First-principles data

Ca2HfMnO6 (Fm-3m) | PBE+U | ΔHf -3.1 eV atom⁻¹
BiAsSeTe2, 2D sheet, at the lattice parameters of BiSbSeTe2 | PBEsol | calculated direct band gap 0.751 eV
GeSb2Se2Te2, sheet | HSEsol (remark: doubtful) | ionization energy 6.2 eV
h-BN (P63/mmc), -3% uniaxial strain along [1-100], other dimensions held | HSE06@PBE (remark: doubtful: the cell may not be fully relaxed) | calculated direct band gap 4.973 eV [experimental value: BN (hexagonal (layered), P63/mmc): smallest direct gap = 6.42 eV (film, 300 K, photocurrent excitation spectroscopy)]
gamma′-Fe4C (Pm-3m) | PBE | cell volume per atom 11 Å³/atom
GaAl3O6 (R3), +2.4% biaxial strain in the (0001) plane | GW (G₀W₀@PBE) | calculated Eg 6.2 eV [experimental value: GaAl3O6 (alloy, R-3c): band gap = 7.88 eV (film, XPS energy-loss onset)]
V2OTeI2 (Pmm2) | rev-vdW-DF2 | ΔHf -1.0 eV atom⁻¹
tetragonal perovskite SrRuO3 (I4/mcm) | LAK | density of states within about 0.2 eV of the Fermi energy 0.239 states/eV per atom | spin polarisation near the Fermi level -89.54 % | largest atomic spin magnetic moment 1.447 μ_B [experimental value: SrRuO3 (Pnma): ordered moment = 1.4 μB (for Ru, neutron powder diffraction)]